Calculated properties

Q: What does r2SCAN give for SrPbCuO3 (Imm2)?
A: The electronic density of states near the Fermi level (within about 0.2 eV) is 0.121 states/eV per atom.

Task: estimate the PBEsol result for TaNbP2O10 (Pm).
Answer: mh* (harmonic average over directions) 3.313 mₑ

Q: What does PW91 give for LiAgSn2 (P-3m1) (P = 2 GPa)?
A: The electronic density of states near the Fermi level (within about 0.2 eV) is 0.381 states/eV per atom and the mean Fermi velocity ⟨vF⟩ is 9.833 10⁵ m/s.

Q: What does vdW-DF-C09 give for Cs2HgS (Fm-3m) (remark: without LO-TO splitting)?
A: The highest Γ-point phonon frequency is 120 1/cm.

Q: What does LDA give for ordered Sr0.5Ca0.5Zr0.5Ti0.5O3 (P-42c) (uniaxial [001] strain of +2%, laterally clamped)?
A: The calculated smallest valence-to-conduction band gap at the same k-point is 2.786 eV.

Q: What does SevenNet-0 (machine-learned potential) give for ordered Mg0.5Cd0.5In2O4 (F-43m) (-2% uniaxial strain parallel to [110])?
A: The E_strained − E_unstrained is 2.156 meV atom⁻¹ and the uniaxial stress (+ tensile, − compressive) is -2.484 GPa.

Task: estimate the PBE result for TeMoO6 (P4/mmm) (remark: doubtful).
Answer: ΔHf -1.18 eV atom⁻¹

Task: estimate the PBE result for a 2D form of InSbSe2Te (using the BiSbSe2Te cell parameters).
Answer: mean nearest-neighbor separation 2.856 Å, distance between the outermost atomic planes 6.752 Å and avg. NN distance at the In site (3 neighbors) 2.735 Å

Q: What does PW91 give for HgIn2As2Br2 (C2) (+3.38% shear deformation between [001] and [010])?
A: The mh* (harmonic average over directions) is 0.639 mₑ, the E_strained − E_unstrained is 1.389 meV atom⁻¹ and the stress in shear is 0.395 GPa.

Q: What does PET-OMat-S (machine-learned potential) give for Na2PdI6 (I4/mmm)?
A: The ΔHf is -0.67 eV atom⁻¹.

Q: What does PBEsol give for Ni2Cu3 (C2/m) ((100) in-plane biaxial strain of +1.5%)?
A: The E_strained − E_unstrained is 4.312 meV atom⁻¹ and the ⟨σ∥⟩ (tension positive) is 4.357 GPa.

Task: estimate the PBE result for La3ReO8 (Cmcm).
Answer: mh* (harmonic average over directions) 3.095 mₑ

Q: What does PBE give for Na2NdCrSb2 (C2/m)?
A: The unit cell dimension a is 16.83 Å, the unit-cell parameter b is 6.754 Å, the c-axis length is 7.042 Å and the lattice parameter β (conventional cell) is 114.7 deg.

Task: estimate the PET-OMat-S (machine-learned potential) result for Pt4S3Se3Te2 (Pm) (remark: doubtful: it relaxed to a cell whose proportions differ from the given one's by over 8%).
Answer: volume 23.8 Å^3/atom

Task: estimate the LDA result for AlYO3 (P3m1).
Answer: bulk modulus 115 GPa
Experiment gives AlYO3 (Pnma) a bulk modulus of 192 GPa.

Q: What does PW91 give for Re2ZnAl (P4/mmm)?
A: The electronic density of states near the Fermi level (within about 0.2 eV) is 0.921 states/eV per atom and the mean Fermi velocity ⟨vF⟩ is 5.360 10⁵ m/s.

Task: estimate the HSE06 result for a 2D form of Mn2AsPS6.
Answer: calculated VBM–CBM gap 0.00 eV

Task: estimate the PBE result for LaYAlGaO6 (R3).
Answer: second-order elastic constant C33 251.1 GPa, second-order elastic constant C44 72.66 GPa, VRH Poisson's ratio 0.271, polycrystalline longitudinal sound velocity 6.622 km s⁻¹, transverse wave speed cT in a polycrystalline solid 3.714 km s⁻¹ and θD from elastic constants 547.3 K

Q: What does PBEsol give for Be5Pd (F-43m) ((110) in-plane biaxial strain of -0.5%)?
A: The electronic density of states near the Fermi level (within about 0.2 eV) is 0.144 states/eV per atom.

Task: estimate the PBE result for InBSb2 (Cm).
Answer: ΔHf 0.53 eV atom⁻¹

Task: estimate the PBE result for YGa2N3 (P3m1) (remark: without LO-TO splitting).
Answer: highest Γ-point phonon frequency 675 1/cm

Task: estimate the revPBE result for a 2D form of ZrSnTe4.
Answer: electronic density of states near the Fermi level (within about 0.2 eV) 0.363 states/eV per atom

Q: What does PBEsol give for ordered Nb0.25Ta0.75 (Cmmm)?
A: The electronic density of states near the Fermi level (within about 0.2 eV) is 1.422 states/eV per atom and the mean Fermi velocity ⟨vF⟩ is 4.549 10⁵ m/s.

Task: estimate the r2SCAN result for TiSi2O6 (C222) (using the Si2GeO6 cell parameters).
Answer: mh* (harmonic average over directions) 2.013 mₑ

Task: estimate the HSE06@PBE result for ordered Ga0.75Al0.25As (Pmm2) ((100) in-plane biaxial strain of +2%).
Answer: calculated smallest valence-to-conduction band gap at the same k-point 1.181 eV
In the lab, Ga0.75Al0.25As (alloy, F-43m) shows a band gap of 1.81 eV (film, 300 K, direct, reflectivity).

Q: What does PBEsol give for MoP (P63/mmc) (+1.5% uniaxial strain parallel to [1-100])?
A: The volume is 14.3 Å^3/atom.
When unstrained MoP (P-6m2) is measured, the volume is 14.35 Å³/atom (diffraction).

Q: What does AM05 give for a 2D form of NaSbBr4?
A: The calculated VBM–CBM gap is 1.98 eV.

Task: estimate the WC result for rutile NbO2 (remark: doubtful: it includes the strain energy of another functional's geometry).
Answer: ΔHf -2.59 eV atom⁻¹
As measured, NbO2 (P42/mnm) has a formation enthalpy of -797 kJ/mol (rutile type).

Q: What does PBE give for ZrTa2N3 (C2/m) (P = 5 GPa)?
A: The unit cell dimension a is 13.71 Å, the unit-cell parameter b is 3.151 Å, the c-axis length is 6.283 Å, the calculated density is 12.44 g/cm³, the mean nearest-neighbor separation is 2.193 Å and the shortest Zr–X distance (X in the first shell) is 2.246 Å.

Q: What does Stillinger-Weber (force field) give for ordered Cd0.875Zn0.125Se (P3m1)?
A: The second-order elastic constant C44 is 27.01 GPa, the VRH Poisson's ratio is 0.266, the polycrystalline longitudinal sound velocity is 4.101 km s⁻¹, the transverse wave speed cT in a polycrystalline solid is 2.317 km s⁻¹ and the θD from elastic constants is 255.8 K.

Q: What does LDA give for a sheet of Ga4N3Cl3 (+1% uniaxial strain along a shortest lattice vector) (remark: doubtful)?
A: The valence band maximum below the vacuum level is 6.81 eV.

Q: What does HSE06@PBE give for Cs2LiGaH4F2 (C2/m)?
A: The calculated VBM–CBM gap is 3.55 eV.